Sn<sub>3</sub>S<sub>3</sub>Se<sub>2</sub>Te (#156), ε<sub>biax</sub> = -1.6% in the (0001) plane; rev-vdW-DF2; volume 25 Å³/atom
GaSb (#205), ε<sub>biax</sub> = +1.6% in the (111) plane; r2SCAN meta-GGA; density of states within about 0.4 eV of the Fermi level 0.138 states/eV per atom; energy relative to the unstrained cell 4.427 meV/atom; mean in-plane stress, positive in tension 1.665 GPa
In<sub>3</sub>Ga<sub>2</sub>BSb<sub>6</sub> (#156); PET-OMAD-S (machine-learned potential); elastic constant C44 19.73 GPa; Poisson's ratio (Hill average) 0.304; Vickers hardness (empirical estimate) 3.243 GPa; longitudinal speed of sound in a polycrystal 3.652 km/s; transverse speed of sound in a polycrystal 1.936 km/s; elastic Debye temperature 208.3 K
Co<sub>2</sub>N (#58); GGA-PBEsol; density of states within about 0.2 eV of the Fermi level 0.850 states/eV per atom
Ta<sub>3</sub>HfO<sub>8</sub> (#13); r2SCAN meta-GGA; energy relative to the I4/mmm order -14.91 meV/atom
La4GePTe2 (Cmmm); SOGGA (remark: doubtful: it includes the strain energy of another functional's geometry); energy relative to the P2/m order 83.89 meV/atom
BaOsN<sub>3</sub> (#26); vdW-DF-C09; density of states within about 0.2 eV of the Fermi level 0.203 states/eV per atom
Ba<sub>2</sub>Au<sub>2</sub>Zn (#12), ε<sub>biax</sub> = +0.8% in the (001) plane; HSE06 hybrid DFT; computed band gap 0.0 eV
HfSSe (P63mc); r²SCAN+rVV10; computed smallest direct gap 1.156 eV
Mo<sub>2</sub>Co<sub>4</sub>PtGeSi<sub>4</sub> (#107); r2SCAN meta-GGA (remark: doubtful: it includes the strain energy of another functional's geometry); formation energy -0.2 eV/atom
Mg<sub>5</sub>Ag<sub>6</sub>Pb (#71); r²SCAN+SOC; volume 19 Å³/atom
K<sub>2</sub>PtF<sub>6</sub> (#164); vdW-DF-cx; volume 15 Å³/atom [measured: volume 14.81 Å³/atom (diffraction)]
C<sub>28</sub>H<sub>16</sub>N<sub>2</sub> (#15), at p = 1.5 GPa; rVV10; lattice constant a 10.52 Å; lattice constant b 23.73 Å; lattice constant c 6.867 Å; density 1.493 g/cm³; mean distance to the nearest neighbour 1.168 Å; shortest distance from N to its first shell of neighbours 1.346 Å [measured: C28H16N2 (C2/c): a = 11.053, b = 23.965, c = 7.263 Å (190 K, on the paper's own axes)]
MoIr3Co2 (P-6m2); PET-OMat-S (machine-learned potential); bulk modulus 247 GPa
CaVNO<sub>2</sub> (#140); DFT-LDA; density of states within about 0.2 eV of the Fermi level 0.139 states/eV per atom
Zr<sub>2</sub>CrAg (#123); RPA@r²SCAN; formation energy 0.1 eV/atom